formula & symmetry & experiment & functional & cell volume per atom [Å3/atom] \\
\hline
Ce6WO12 & R-3 & - & r2SCAN & 15.2 \\
NdBi2O4Cl & No. 123 & volume = 17.16 Å³/atom (diffraction) & HSE06 & 17.5 \\
Sr(OH)I & No. 62 & - & r2SCAN & 22.4 \\
AuSeO3 & No. 2 & - & r2SCAN+rVV10 & 15.2 \\
Fe4CoSi & No. 123 & - & r2SCAN & 11.2 \\
SrMg2F6 & No. 162 & - & r2SCAN & 13.6 \\
B2 MnZn & - & volume = 14.47 Å³/atom (diffraction) & r2SCAN & 14.1 \\
Nd2Pt2O7 & Fd-3m & volume = 12.80 Å³/atom (diffraction) & r2SCAN & 12.9 \\